With r²SCAN+rVV10, we obtain for orthorhombic Hg2CdTe2S (space group Cmc21) a rms displacement along one axis at 0 K (Hg) of 0.049 Å, a rms displacement along one axis at 0 K (Cd) of 0.049 Å, a rms displacement along one axis at 0 K (Te) of 0.043 Å and a rms displacement along one axis at 0 K (S) of 0.054 Å.
Calculations on orthorhombic Sb2Se3 with revTPSS yield a volume of 28 Å³/atom. In the lab, it shows a volume of 26.92 Å³/atom (diffraction).